compound & symmetry & observed & theory & result \\
\hline
RbAuI$_2$ & I4/mcm, no. 140 & - & r²SCAN+rVV10 & mean atomic volume 40.2 Å³ per atom \\
TlPb$_3$ & Pm$\bar{3}$m, no. 221 & - & r2SCAN & magnetic moment per atom 0.00 μB/atom \\
Rb$_2$CrF$_6$ & P$\bar{3}$m1, no. 164 & - & PBE & magnetic moment per atom 0.22 μB/atom \\
CuCo$_2$S$_3$ & C222$_1$, no. 20 & - & r2SCAN & density 4.43 g/cm³; ΔE vs. competing phases 35 meV/atom; cohesive energy E$_c$ 4.13 eV per atom; total DOS at the Fermi energy 0.70 per eV per atom \\
B2 TmAu & - & - & PBE & density 13.56 g/cm³; total DOS at the Fermi energy 0.48 per eV per atom \\
LiC & Immm & - & PBE & magnetic moment per atom 0.00 μB/atom \\
Tl$_2$MoCl$_5$ & I4/mcm, no. 140 & - & r²SCAN+U+rVV10 & maximum atomic magnetic moment μ$_{max}$ 2.11 μB; magnetic polarization J 0.00 T \\
KRhZn$_4$ & P4/mmm, no. 123 & - & r2SCAN & magnetic moment per atom 0.00 μB/atom \\
FeRhAs & Pnma, no. 62 & - & r2SCAN & magnetic moment per atom 0.00 μB/atom \\
15R-ZnS & R3m, no. 160 & ZnS (cubic, F-43m): band gap = 3.68 eV (298 K) & PBE & calculated min. direct gap 2.07 eV \\
Ca2ThMoO6 & P21 & - & r²SCAN+U & formation energy from the elements -3.18 eV per atom \\
Ba$_2$MgZn$_3$Bi$_4$ & C222, no. 21 & - & HSE06 with spin-orbit coupling & spin–orbit lowering of the HSE06 gap E$_g$ 0.00 eV \\
RbBS$_3$ & P2$_1$/c, no. 14 & volume = 23.33 Å³/atom (diffraction) & PBE & mean atomic volume 25.1 Å³ per atom \\
KBCl$_4$ & I$\bar{4}$2m, no. 121 & - & r2SCAN & magnetic moment per atom 0.00 μB/atom \\
triclinic Br1 H2 I1 O2 & #2 & - & PBE+D3 & density 3.41 g/cm³ \\
Ba$_4$Lu$_2$Ti$_2$O$_{11}$ & R32, no. 155 & - & HSE06 & mean atomic volume 16.3 Å³ per atom \\